Task: estimate the DFT (PBEsol) result for Ta₂W₃Re intermetallic in Cmm2.
Answer: volume 16.1 Å³ per atom

Q: What does SevenNet-0 (machine-learned potential) give for Y₃Sc₂BN₆ in Cm?
A: The formation energy is -1.40 eV per atom.

Task: estimate the GFN1-xTB (tight binding) result for zinc-blende Si₀.₅Ge₀.₅ (-1% uniaxial strain along [111]).
Answer: energy relative to the unstrained cell 0.855 meV/atom and uniaxial stress, positive in tension -1.230 GPa

Task: estimate the DFT (PBE) result for AlB₅P₆ in Cm.
Answer: formation energy -0.31 eV per atom

Q: What does AM05 give for Mn₄InAlB₄ (manganese indium aluminum boride) in Cmmm (spins alternating (001) planes)?
A: The density of states within about 0.4 eV of the Fermi level is 0.639 states/eV per atom and the largest spin moment on one atom is 0.576 μB.

Task: estimate the DFT (PBEsol) result for Ti₄Ni₄GeSi₃ in Pm (+2.25% shear strain between [010] and [001]).
Answer: density of states within about 0.4 eV of the Fermi level 0.530 states/eV per atom, energy relative to the unstrained cell 2.385 meV/atom and shear stress 2.615 GPa

Q: What does r2SCAN meta-GGA give for W₂C (tungsten carbide) in Pbcn (+1.6% uniaxial strain along [001])?
A: The volume is 12.5 Å³ per atom.

Task: estimate the rev-vdW-DF2 result for CdCl2-type NiCl₂.
Answer: volume 19.5 Å³ per atom
As measured, it has a volume of 20.31 Å³/atom (diffraction).

Q: What does DFT-LDA give for TaVS₅ (tantalum vanadium sulfide) in Pm (at 0.5 GPa)?
A: The magnetic moment is 0.00 μB per atom.

Task: estimate the HSE03 result for ordered KCl₀.₈I₀.₂ in P4/mmm.
Answer: calculated smallest direct gap 4.596 eV

Q: What does HSE06 hybrid DFT give for a two-dimensional structure of LiAlCl₄ (lithium aluminum chloride)?
A: The calculated smallest direct gap is 6.085 eV.

Q: What does DFT-LDA give for body-centered cubic Ni (at 5 GPa)?
A: The lattice constant a is 2.701 Å, the density is 9.893 g/cm³, the mean distance to the nearest neighbour is 2.339 Å, the shortest distance from Ni to its first shell of neighbours is 2.339 Å, the longest distance from Ni to its first shell of neighbours is 2.339 Å and the change in volume is -1.851 %.
In the lab, Ni (Im-3m) shows a = 2.82 Å (film, 3.5 nm, grazing-angle XRD). In the lab, Ni (fcc, Fm-3m) at ambient pressure shows a density of 8.9 g/cm³ (298 K).